Simulation summary

At the PBE+U level, MnZnCdO4 in P4122, No. 91 shows a highest spin moment of any atom of 3.200 μB.
At the DFT (r2SCAN) level, Sr2NiTl2O6 in I4/mmm shows a highest spin moment of any atom of 0.060 μB.
At the AM05 level, L10 PtNi (remark: doubtful) shows a highest spin moment of any atom of 0.589 μB. Experimentally, Ni0.5Pt0.5 (alloy, Fm-3m) has an ordered moment of 0.28 μB (for Ni, magnetic diffuse neutron scattering).
At the DFT (PBEsol) level, TiMnO3-II ((0001) biaxial strain, ε = -0.75%) shows a highest spin moment of any atom of 4.031 μB, a strain energy of 1.286 meV per atom and a mean in-plane stress (negative in compression) of -2.313 GPa. Experimentally, unstrained TiMnO3 (R3c) has an ordered moment of 3.9 μB (for Mn, 2 K, neutron diffraction).
According to DFT (PBE), AlBi2FeO6 in R3 (on the lattice of ScBi2FeO6) has a highest spin moment of any atom of 3.699 μB.
At the hybrid DFT (HSE06) level, MoWNb2O8 in C2/m, No. 12 shows a highest spin moment of any atom of 1.220 μB.
According to DFT (r2SCAN), AlVAg2O4 in Imma, No. 74 has a highest spin moment of any atom of 1.880 μB.
At the DFT (PBE) level, Cr2ScLaO6 in R3, No. 146 (under 5 GPa) shows a highest spin moment of any atom of 2.216 μB.
According to PBE+U, In4CuEu in Cmcm, No. 63 has a highest spin moment of any atom of 6.740 μB.
According to PBEsol+U, a sheet of CrGaS2Br2 has a highest spin moment of any atom of 3.242 μB.
At the DFT (PBE) level, V4Hf9As in P63/mmc, No. 194 shows a highest spin moment of any atom of 0.000 μB.
At the PBE+U level, Cd8Eu6Mg15C in Fm-3m, No. 225 shows a highest spin moment of any atom of 6.740 μB.